Crystal, Symmetry, System, Method, Remark, Result, lab value
Ti3ZrTe8, R-3m, -, rVV10, -, isotropic shear modulus μ (Hill approximation) 11.76 GPa; Hill-averaged Young's modulus 31.11 GPa; second-order elastic constant C11 66.83 GPa; second-order elastic constant C12 18.71 GPa; second-order elastic constant C13 16.00 GPa; second-order elastic constant C33 38.00 GPa, -
Cu10SnGe, C2/m, at 3 GPa, HISS, -, "near-Fermi-level density of states (DOS, window half-width ≈ 0.4 eV) 0.201 states/eV per atom", -
HgZnSn2Sb4, I-4, -, DFT (PBEsol), -, isotropic shear modulus μ (Hill approximation) 19.82 GPa; Hill-averaged Young's modulus 51.93 GPa; second-order elastic constant C11 63.46 GPa; second-order elastic constant C12 36.53 GPa; second-order elastic constant C13 36.42 GPa; second-order elastic constant C33 63.85 GPa, -
yttrium palladium borocarbide, I4/mmm, -, MS2, -, "near-Fermi-level density of states (DOS, window half-width ≈ 0.2 eV) 0.430 states/eV per atom", -
BeMg4Se3Te2, Imm2, -, DFT-LDA, -, ΔH_f -0.93 eV atom⁻¹, -
Al4ScCuO8, R3m, -, TM, -, volume per atom 9.8 A^3/atom, -
SnAg3, P6_3/mmc, -, DFT-LDA, -, "near-Fermi-level density of states (DOS, window half-width ≈ 0.2 eV) 0.275 states/eV per atom", -
orthorhombic CuSrO2, -, -, HISS, -, highest spin magnetic moment among all atomic sites 0.767 μB, -
indium trichloride, C2/m, -, r2SCAN+D4, -, ΔH_f -1.45 eV atom⁻¹, formation enthalpy = -128.5 kcal/mol (298 K)
GaLiSTe, Cc, -, r2SCAN meta-GGA, -, ε(0) 8.7, -
iron monosilicide, Pm-3m, at 3 GPa, PET-OMAD-S (machine-learned potential), -, bulk modulus K 255 GPa, "FeSi (Pm-3m): bulk modulus = 225 GPa (powder, experimental equation of state to 67 GPa)"
NiCuCaP2, I-4m2, -, PET-OMat-S (machine-learned potential), -, volume per atom 14.9 A^3/atom, -
Be3ZnCd2S4Se2, P1, -, r2SCAN meta-GGA, -, ΔH_f -0.97 eV atom⁻¹, -
Pd2P, Fm-3m, -, PET-OMAD-S (machine-learned potential), -, volume per atom 15.0 A^3/atom, -
Rb2KPdF6, I4/m, -, DFT (PBEsol), -, bulk modulus K 36 GPa, -
NaCuCdS2, P3m1, -, HSE06 hybrid DFT, -, calculated minimum vertical band gap 1.235 eV, -
YAlF6, Fm-3m, +3% biaxial strain in the (001) plane, DFT (PBEsol), -, ε(0) 6.1, -
Nb2BSb, P6_3/mmc, on the lattice of Nb2BAs, r2SCAN meta-GGA, -, resistivity ρ at 300 K 26.8 micro-ohm cm, -
O1-nickel(IV) oxide, P-3m1, -, MACE-MPA-0+D3(BJ) (machine-learned potential), doubtful: it relaxed to a cell whose proportions differ from the given one's by over 8%, volume per atom 11.1 A^3/atom, -
SnSc2P, Cmcm, on the lattice of Sc2GaP, r2SCAN meta-GGA, -, lowest zone-centre optic mode frequency (negative when imaginary) 70.78 cm-1, -
Co2PtPdSi2, P4mm, +0.75% uniaxial strain along [110], HSE06 hybrid DFT, -, lowest zone-centre optic mode frequency (negative when imaginary) 102.4 cm-1, -
LaYO2H2, P-4m2, 2 + 2 superlattice, DFT-LDA, -, volume per atom 13.0 A^3/atom, -
AlIn3AsSb3, Amm2, -, r2SCAN+SOC, -, ΔH_f -0.28 eV atom⁻¹, -
ThTlInF6, P-6, -1.5% biaxial strain in the (0001) plane, PET-OMat-S (machine-learned potential), without LO-TO splitting, ω_max(Γ) 432 cm-1, -